BaSe3 (P-421m) (+1.2% uniaxial strain along [100]) was studied in PET-MAD-S 1.6 (machine-learned potential), where its volume equals 29 Å³ per atom. Measurements on unstrained BaSe3 (P-421m) find a volume of 28.15 Å³/atom (diffraction).

Ti5Ge (Cmmm, No. 65) was studied in LDA, where its calculated band gap equals 0.0 eV.

Within LDA, B8As7P (P3m1, No. 156) is found to have a hole mass (harmonic mean over directions) of 0.312 m_e.

Within PBEsol, ordered CsLi2As0.5Sb0.5 (Pmm2, No. 25) is found to have a calculated smallest direct gap of 0.710 eV.

Within PBEsol, Ga3BP3Sb (Amm2, No. 38) is found to have a hole mass (harmonic mean over directions) of 0.206 m_e, a shear modulus (Hill average) of 56.55 GPa, a Young's modulus (Hill average) of 139.3 GPa, a Poisson's ratio (Hill average) of 0.231 and a Vickers hardness (empirical estimate) of 8.539 GPa.

Within PBEsol, PtNb (Pmma, No. 51) is found to have a lowest optical phonon at the zone centre (negative if imaginary) of 90.94 cm⁻¹.

Within PBEsol, ordered GeS0.5Se0.25Te0.25 (Cm, No. 8) (under 1.5 GPa) is found to have a lattice constant a of 6.904 Å, a lattice constant b of 3.889 Å, a lattice constant c of 12.83 Å, a density of 5.513 g/cm³, a mean distance to the nearest neighbour of 2.580 Å and a shortest distance from S to its first shell of neighbours of 2.500 Å.

Within EAM (force field), Ni3Co (I4/mmm, No. 139) is found to have an elastic constant C44 of 118.8 GPa, a Poisson's ratio (Hill average) of 0.307, a longitudinal speed of sound in a polycrystal of 5.666 km/s, a transverse speed of sound in a polycrystal of 2.991 km/s and an elastic Debye temperature of 448.1 K.

AgYSn2 (P4/mmm) (on the lattice of MgYSn2) was studied in HSE06, where its density of states within about 0.2 eV of the Fermi level equals 0.353 states/eV per atom.

Within PBEsol+DMFT, PtFeMn (Imm2, No. 44) (remark: not the ground state) is found to have a largest lasting moment of a d shell in the paramagnet of 3.370 μB and a largest instantaneous moment of a d shell of 3.580 μB.

Within LC-ωPBE, ordered Cs1.5Na0.5WO4 (P-3m1, No. 164) is found to have a volume of 21 Å³ per atom.

Within PBEsol, BaAl2S4 (I422) is found to have a bulk modulus of 37 GPa.

ordered Sr0.5Ca0.5O (P-4m2, No. 115) was studied in AM05, where its static dielectric constant equals 7.

Within r2SCAN+D3(BJ), SnPtTe3S (P3m1, No. 156) (-0.5% axial strain in the [11-20] direction) is found to have a lowest optical phonon at the zone centre (negative if imaginary) of 27.19 cm⁻¹.

Zn2InGa3O8 (R-3m) was studied in M06-SX, where its calculated band gap equals 4.2 eV.

Mo2W5Ta (I4/mmm, No. 139) was studied in LDA, where its calculated band gap equals 0.0 eV.